Computed values

[DFT-PBEsol] tetragonal Mo5 Ti3 (#99): electron-phonon resistivity at 300 K = 31 micro-ohm cm
[hybrid DFT (HSE06)] tetragonal Ba2 O4 Ta1 (#139), at p = 4 GPa: DOS near EF (about ±0.2 eV) = 0.236 states/eV per atom
[DFT (r2SCAN)] tetragonal Al2 Ba1 Ge2 (#139) (remark: doubtful: it relaxed to a cell whose proportions differ from the given one's by over 8%): average volume per atom = 24 A^3/atom; vs experimental value: volume = 23.56 Å³/atom (diffraction)
[LAK] trigonal Al1 Fe1 Mo1 (#164) (remark: not the ground state; doubtful: it includes the strain energy of another functional's geometry): formation energy referenced to the P3̄m1 phases of Fe₂Al and Mo₂Al = 168.6 meV atom⁻¹